First-principles data

Calculations on CuAgCl2 (R3m) (pressure: 1.5 GPa) with GFN1-xTB (tight binding) yield a calculated energy gap of 1.69 eV.
With PBE0, we obtain for ordered Mg0.5Zn0.5O (R3m) ((0001) biaxial strain, ε = +1.2%) a calculated energy gap of 4.04 eV. When Mg0.5Zn0.5O (alloy, P63mc) is measured, the band gap is 4.5 eV (film).
Calculations on rutile SnO2 (P42/mnm) with PBE0@PBE yield a calculated energy gap of 3.48 eV. In the lab, SnO2 (P42/mnm) shows a band gap of 3.7 eV (rutile).
With DFT (PBEsol), we obtain for Al4Ni2Ti3 (C222) (using the W3Ni2Al4 cell parameters) a calculated energy gap of 0.00 eV.
With r2SCAN meta-GGA, we obtain for NiPtCo6Fe6 (P4mm) ((100) biaxial strain, ε = +0.5%) a calculated energy gap of 0.00 eV.
With rSCAN, we obtain for Sb2WO6 (Aea2) (remark: doubtful: it relaxed to a cell whose proportions differ from the given one's by over 8%) a calculated energy gap of 1.56 eV. Measurements on Sb2WO6 (P-1) find a band gap of 2.42 eV (nanostructure, UV-vis absorption edge of a suspension).
Calculations on Ni4Sc3YSb4 (P-43m) (pressure: 12 GPa) with DFT (PBEsol) yield a calculated energy gap of 0.31 eV.
With DFT-LDA, we obtain for NiMn (P4/mmm) (using the MnPd cell parameters) a calculated energy gap of 0.00 eV. Experiment gives unstrained NiMn (L1_0, P4/mmm) a band gap of 0 eV (a metal, no gap).